DFT results

HSEsol+SOC predicts that CoGe₂ (P4₂/mnm, no. 136) ((001) biaxial strain, ε∥ = +3%, ε⊥ = 0) has a computed energy gap of 0.00 eV. In experiments on unstrained CoGe2 (phase not stated), the band gap is 0 eV (metallic, no gap).
r2SCAN+D3(BJ) predicts that C₆H₁₄P₄O₄Te₂ (P1̄, no. 2) ((001)-plane biaxial strain: -1.2%) has a computed energy gap of 0.65 eV.
DFT-HSE06 gives PdCuSn₄ (P4/mmm, no. 123) a computed energy gap of 0.00 eV.
DFT-HSE06 gives K₃SbO₄ (P4̄3n, no. 218) a computed energy gap of 4.40 eV.
DFT-HSE06 predicts that In2O3 (Cmc21) (+3% biaxial strain in the (001) plane, other dimensions held) has a computed energy gap of 2.42 eV. As measured, unstrained In2O3 (cubic, Ia-3) has a band gap of 2.6 eV (indirect, forbidden).
DFT-HSE06 gives La₃CuSnSe₇ (P6₃, no. 173) a computed energy gap of 2.27 eV.
DFT-HSE06 predicts that PbHg₂Se₂Te (Immm, no. 71) has a computed energy gap of 0.00 eV.
r2SCAN+rVV10 predicts that SrCo₃O₄ (Cmmm, no. 65) has a computed energy gap of 0.00 eV.
BLYP gives BaLaBiZrO₆ (R3, no. 146) a computed energy gap of 3.26 eV.
GW (G0W0@r2SCAN) gives ScNbO4 (Cmmm) a computed energy gap of 3.63 eV. In the lab, ScNbO4 (monoclinic wolframite-type, P2/c) shows a band gap of 4.8 eV (powder, UV-vis diffuse reflectance).
DFT (LDA) gives C₂H₉N₄O₄As (Cc, no. 9) a computed energy gap of 4.78 eV.
DFT-PBEsol gives a sheet of TaSSe (+3% uniaxial strain along a shortest lattice vector, other dimensions held) a computed energy gap of 0.00 eV.
SCAN gives hcp Ti a computed energy gap of 0.00 eV. As measured, it has a band gap of 0 eV (a metal, no gap).
B1WC gives AuGaSe₂ (R3̄m, no. 166) a computed energy gap of 0.86 eV.
DFT-HSE06 predicts that MgCdZn₄Se₆ (Cm, no. 8) (in the MgCdZn₄S₆ lattice) has a computed energy gap of 3.01 eV.
DFT (LDA) gives Ga₄Al₂N₅P (Cm, no. 8) (remark: doubtful: the gap is so narrow that the bands may be crossed or inverted) a computed energy gap of 0.05 eV.